First-principles data

revPBE run on inverse spinel NiFe₂O₄ in Imma finished: lattice parameter a = 5.949 Å, unit-cell edge length b = 5.973 Å, c lattice constant = 8.357 Å
r2SCAN+rVV10 run on thallium mercury telluride (Tl₂Hg₃Te₄) in C2/c finished: lattice parameter a = 12.718 Å, unit-cell edge length b = 7.432 Å, c lattice constant = 13.809 Å, lattice angle β = 117.38 °
HSE06+D3 run on 1T-NiTe2 in P-3m1 (remark: D3 may have made this false) finished: lattice parameter a = 3.805 Å, c lattice constant = 5.047 Å [observed: a = 3.869, c = 5.308 Å (melonite, cadmium iodide type)]
DFT (r2SCAN) run on PbVO₃Cl in Pnma finished: lattice parameter a = 10.195 Å, unit-cell edge length b = 5.273 Å, c lattice constant = 7.188 Å [observed: a = 10.058, b = 5.289, c = 7.187 Å (single crystal, 298 K, single-crystal X-ray diffraction, on the paper's own axes)]
r2SCANh run on Rb₄Ge(P₂S₆)₂ in C2/c finished: lattice parameter a = 12.490 Å, unit-cell edge length b = 8.181 Å, c lattice constant = 23.816 Å, lattice angle β = 100.96 °
DFT (PBEsol) run on grossite (CaAl₄O₇) finished: lattice parameter a = 12.890 Å, unit-cell edge length b = 8.903 Å, c lattice constant = 5.439 Å, lattice angle β = 106.96 ° [observed: a = 12.886, b = 8.883, c = 5.442 Å (295 K, powder X-ray diffraction, on the paper's own axes)]
AM05 run on zinc arsenide (Zn₃As₂) in P4₂/nmc finished: lattice parameter a = 8.282 Å, c lattice constant = 11.643 Å [observed: a = 8.316, c = 11.76 Å (Zn3P2 type)]
PBE+D3 run on intermetallic Fe₂VSn in Fm3̄m finished: lattice parameter a = 5.946 Å [observed: a = 5.959 Å (diffraction)]
revTPSS run on iridium sulfide (IrS₂) in Pnma finished: lattice parameter a = 19.895 Å, unit-cell edge length b = 3.578 Å, c lattice constant = 5.640 Å [observed: a = 19.791, b = 3.567, c = 5.624 Å (diffraction, on the paper's own axes)]
r2SCAN0 run on intermetallic LaCu₂ in P6/mmm finished: lattice parameter a = 4.344 Å, c lattice constant = 3.856 Å [observed: a = 4.346, c = 3.82 Å (300 K, powder X-ray diffraction)]
MS2 run on CdI2-type TiCl₂ finished: lattice parameter a = 3.663 Å, c lattice constant = 6.290 Å [observed: a = 3.561, c = 5.875 Å]
RPBE run on zinc blende BN finished: lattice parameter a = 3.644 Å [observed: a = 3.615 Å (zincblende, 298 K)]
HSE06+D3 run on pyrite-type MnSe₂ in Pa3̄ (remark: D3 may have made this false) finished: lattice parameter a = 6.325 Å [observed: a = 6.43 Å (cubic)]
vdW-DF2 run on Ba5(BO3)3F in Pnma finished: lattice parameter a = 7.752 Å, unit-cell edge length b = 15.283 Å, c lattice constant = 10.502 Å [observed: a = 7.608, b = 14.83, c = 10.287 Å (293 K, diffraction, on the paper's own axes)]
DFT (r2SCAN) run on SnNb2O6 in C2/c finished: lattice parameter a = 17.167 Å, unit-cell edge length b = 4.890 Å, c lattice constant = 5.583 Å [observed: SnNb2O6 (C2/c): a = 17.12 Å (film, 20 nm, X-ray diffraction, on the paper's own axes)]
DFT (PBE) run on intermetallic YNiAl₂ in Cmcm finished: lattice parameter a = 4.057 Å, unit-cell edge length b = 10.279 Å, c lattice constant = 6.876 Å
revPBE run on calcite CaCO3 in R-3c finished: lattice parameter a = 5.084 Å, c lattice constant = 17.603 Å [observed: a = 4.99, c = 17.002 Å (trigonal)]
vdW-DF-cx run on cesium hafnium fluoride (Cs₂HfF₆) in P3̄m1 finished: lattice parameter a = 6.377 Å, c lattice constant = 5.033 Å [observed: a = 6.39, c = 5 Å (diffraction)]
optB88-vdW run on gamma-CuTi-type ZrAg finished: lattice parameter a = 3.489 Å, c lattice constant = 6.606 Å [observed: a = 3.468, c = 6.603 Å (diffraction)]
hybrid DFT (HSE06) run on barium neodymium copper oxide (BaNd₂CuO₅) in P4/mbm finished: lattice parameter a = 6.709 Å, c lattice constant = 5.823 Å [observed: a = 6.695, c = 5.819 Å (diffraction)]
DFT (PBE) run on NaTl-type LiIn finished: lattice parameter a = 6.900 Å [observed: a = 6.792 Å (Zintl phase)]
hybrid DFT (HSE06) run on KEuGeS₄ in P2₁ finished: lattice parameter a = 6.627 Å, unit-cell edge length b = 6.751 Å, c lattice constant = 8.717 Å, lattice angle β = 106.88 °
optB88-vdW run on intermetallic GdPd in Cmcm finished: lattice parameter a = 3.786 Å, unit-cell edge length b = 10.722 Å, c lattice constant = 4.532 Å [observed: a = 3.736, b = 10.55, c = 4.548 Å (diffraction, on the paper's own axes)]
r2SCAN0 run on M'-type YTaO₄ finished: lattice parameter a = 5.095 Å, unit-cell edge length b = 5.435 Å, c lattice constant = 5.280 Å, lattice angle β = 96.45 ° [observed: a = 5.11, c = 5.292 Å (XRD, on the paper's own axes)]